Simulation summary

With PET-OMAD-S (machine-learned potential), we obtain for Cs₂Pb₂Cl₅Br (Cmmm, orthorhombic) a V/N of 36.4 Å³ per atom.
Calculations on cubic lithium bismuthide (Fm3̄m, cubic) (-2.25% uniaxial strain along [111], other dimensions held) with PET-OMat-S (machine-learned potential) (remark: without LO-TO splitting) yield a highest phonon wavenumber at q = 0 (without LO–TO splitting) of 338 1/cm.
Calculations on TaSi4C5 (R3m) with GFN1-xTB (tight binding) yield a second-order elastic constant C33 of 374.3 GPa and a second-order elastic constant C44 of 72.49 GPa.
With PBE, we obtain for GaAlN₂ (P3m1, trigonal) (at 0.5 GPa) an a-axis lattice constant of 3.169 Å, a c of 5.138 Å, a D_calc of 4.636 g/cm^3 and a mean nearest-neighbour distance of 1.920 Å.
Calculations on InGaS₂ (I222, orthorhombic) with r2SCAN yield an effective mass of electrons of 0.36 m₀.
With MACE-MPA-0 (machine-learned potential), we obtain for MnCoGeSi (P2₁, monoclinic) (+2% biaxial strain in the (001) plane) a V/N of 12.2 Å³ per atom.
With PBE, we obtain for Sn₃GeO₈ (P2, monoclinic) an enthalpy of formation of -1.41 eV atom⁻¹.
With rigid-ion Morse (force field), we obtain for SnGe2SiO8 (P-1) (+1% biaxial strain in the (001) plane) a strain energy E_s of 2.841 meV atom⁻¹ and a mean in-plane normal stress in the tension-positive convention of 4.563 GPa.
Calculations on zinc germanium nitride (ZnGeN₂) (R3m, rhombohedral) (+0.75% shear strain between [11-20] and [1-100]) with SevenNet-l3i5 (machine-learned potential) (remark: without LO-TO splitting) yield a highest phonon wavenumber at q = 0 (without LO–TO splitting) of 755 1/cm. In the lab, unstrained ZnGeN2 (Pna21) shows a highest zone-centre phonon of 785.9 cm⁻¹ (single crystal, polarized micro-Raman).
Calculations on MnWO4 (P2/c) (spins alternating (001) planes) with PBE+U yield a V/N of 12.0 Å³ per atom. Measurements on MnWO4 (P2/c) find a volume of 11.53 Å³/atom (diffraction).
With r2SCAN, we obtain for AuAg₇InSn (Pm, monoclinic) (-0.8% uniaxial strain along [001]) a V/N of 18.9 Å³ per atom.
With PBE+D3(BJ), we obtain for rock-salt lanthanum arsenide (-3.6% biaxial strain in the (001) plane) a strain energy E_s of 50.18 meV atom⁻¹ and a mean in-plane normal stress in the tension-positive convention of -8.479 GPa.
With PBE, we obtain for Ti₂Pb₃C₃Sn₂ (P3m1, trigonal) a magnetic moment of 0.24 μB per atom.
Calculations on Ge₄SnC₃ (P3m1, trigonal) with GFN1-xTB (tight binding) yield a bulk modulus B_0 of 107 GPa.
With PBEsol, we obtain for Nb₂TaN₃ (C2/m, monoclinic) a D_calc of 10.78 g/cm^3, a mean nearest-neighbour distance of 2.170 Å, an a-axis lattice constant of 10.19 Å, a b lattice parameter of 3.050 Å, a c of 8.923 Å and a lattice angle β of the conventional cell of 114.7 °.
Calculations on Mg₁₄SiBi (Amm2, orthorhombic) (+0.75% biaxial strain in the (001) plane) with PBE yield a computed E_g of 0.00 eV.
Calculations on Pb₃HfNb₂O₉ (Cmmm, orthorhombic) (-1% biaxial strain in the (001) plane) with PBEsol yield a mean density of states in a window of roughly ±0.4 eV centred on E_F of 0.312 states/eV per atom, a strain energy E_s of 3.518 meV atom⁻¹ and a mean in-plane normal stress in the tension-positive convention of -4.103 GPa.
With LDA, we obtain for beta-nickel monoaluminide a bulk modulus B_0 of 180 GPa. Experiment gives it a bulk modulus of 158 GPa.
With r2SCAN, we obtain for KCdSb (P4/nmm, tetragonal) (-3% biaxial strain in the (001) plane, other dimensions held) (remark: without LO-TO splitting) a highest phonon wavenumber at q = 0 (without LO–TO splitting) of 157 1/cm.
Calculations on lithium aluminum oxide (LiAlO₂) (I4/mmm, tetragonal) (at 8 GPa) with r²SCAN+D3(BJ) yield a V/N of 9.8 Å³ per atom. Experimentally, LiAlO2 (P41212) at ambient pressure has a volume of 10.43 Å³/atom (345 K, diffraction).
With r²SCAN+D3(BJ), we obtain for Hf₂TiSe₄Te₂ (P3m1, trigonal) (+1.6% biaxial strain in the (0001) plane) a V/N of 26.5 Å³ per atom.
With WC, we obtain for Be₃AlPBi₂ (P6̄m2, hexagonal) (at 2 GPa) a mean density of states in a window of roughly ±0.2 eV centred on E_F of 0.236 states/eV per atom.
Calculations on La₂ScAl₃O₉ (Cmmm, orthorhombic) (on the lattice of La2YAl3O9) with r2SCAN yield a harmonic average of the effective mass of holes over crystal directions of 0.862 m₀.
With HSE06, we obtain for PbGeCO (P3m1, trigonal) a computed E_g of 0.00 eV.